Within r2SCAN+D3(BJ), W4S3Se5 in Pm (+1.6% biaxial strain in the (001) plane, other dimensions held) is found to have an electron effective mass of 0.45 m_e.
tetragonal Sr2Ca2Sb2Se in I4/mmm was studied in DFT-HSE06, where its theoretical band gap equals 1.32 eV.
triclinic Pt2NiPdSe8 in P-1 (cell parameters taken from Pt2NiPdS8) was studied in r2SCAN+rVV10, where its mean distance to the nearest neighbour equals 2.399 Å and its mean distance from the Se site to its 3 nearest neighbours equals 2.439 Å.
Pt2CoPdNi4Si4 in Amm2 (-1% biaxial strain in the (001) plane) was studied in optB86b-vdW, where its density of states within about 0.4 eV of the Fermi level equals 0.340 states/eV per atom.
Within DFT-PBEsol, Mg2Ti2Ir2InAl in P-4m2 (+1% biaxial strain in the (001) plane) is found to have a volume of 15.7 Å³/atom.
Within GFN1-xTB (tight binding), orthorhombic Ga5Al3P8 in Amm2 ([001] axis strained uniaxially by -3%) is found to have an energy relative to the unstrained cell of 4.096 meV/atom and a uniaxial stress, positive in tension of -1.936 GPa.
Within r2SCAN+D3(BJ), rhombohedral LaClAt2 in R3m is found to have a volume of 39.6 Å³/atom.
trigonal Mg2Cd6S5Se3 in P3m1 was studied in DFT-PBEsol, where its theoretical smallest direct gap equals 0.852 eV.
Within SCAN, orthorhombic LiAlSe2 (lithium aluminum selenide) in Fdd2 is found to have a volume of 23.0 Å³/atom.
Within DFT-r2SCAN, trigonal Ni2Sn3 in P-3m1 (cell parameters taken from Ni2In3) is found to have a theoretical band gap of 0.00 eV.
Within r2SCAN+rVV10, tetragonal ThFe2Si2 in I4/mmm ([100] axis strained uniaxially by -3.6%) is found to have a theoretical band gap of 0.00 eV.
triclinic Ru2PdNiSiGe3 in P1 (P1 configuration, 17% heteroatomic pairs) was studied in PET-OMat-S (machine-learned potential) (remark: doubtful: a label or description may not fit the structure that was computed), where its energy relative to the Cm order equals -7.051 meV/atom.
Within vdW-DF, Pd3Bi2Se2 in C2/m is found to have a volume of 24.2 Å³/atom.
Within PET-OMat-S (machine-learned potential), AlB2-type vanadium diboride (-1.6% (0001) biaxial strain) is found to have a volume of 7.7 Å³/atom. In the lab, unstrained VB2 (P6/mmm) shows a volume of 7.82 Å³/atom (diffraction).
monoclinic TlNaCdS2 in P2/c was studied in DFT-PBEsol, where its lowest optical phonon at the zone centre (negative if imaginary) equals -75.25 cm⁻¹.
tetragonal Fe5Co3 in I4/mmm was studied in DFT-r2SCAN, where its magnetic moment equals 2.38 μB/atom.
Co2HfGe2 in I4/mmm was studied in DFT-PBEsol, where its density of states within about 0.2 eV of the Fermi level equals 0.601 states/eV per atom.
Cr8Al in I4/mmm (+1% uniaxial strain along [001]) was studied in BEEF-vdW, where its density of states within about 0.2 eV of the Fermi level equals 0.762 states/eV per atom.
Within MEAM (force field), tetragonal MnCo2Fe9 in P4/mmm is found to have a bulk modulus of 185 GPa.
Pd2AgSb in P4/mmm was studied in MACE-MPA-0 (machine-learned potential), where its shear modulus (Hill average) equals 21.83 GPa, its Young's modulus (Hill average) equals 61.40 GPa, its elastic constant C11 equals 167.8 GPa, its elastic constant C12 equals 64.43 GPa, its elastic constant C13 equals 102.8 GPa and its elastic constant C33 equals 115.8 GPa.
Within DFT-PBEsol, rhombohedral KAg2PCl6 in R3 (+1% (0001) biaxial strain) (remark: doubtful) is found to have a hole mass (harmonic mean over directions) of 2.329 m_e.
Hf4FeCu3 in P4/mmm was studied in DFT (LDA), where its density of states within about 0.2 eV of the Fermi level equals 1.106 states/eV per atom, its spin polarisation near the Fermi level equals 4.95 % and its largest spin moment on one atom equals 0.585 μB.
Y2NiZn3 in Pmm2 was studied in rMS-RPBEl, where its density of states within about 0.2 eV of the Fermi level equals 0.772 states/eV per atom.
rhombohedral ZnIn2GeO6 in R3 was studied in SevenNet-l3i5+D3(BJ) (machine-learned potential), where its volume equals 11.5 Å³/atom.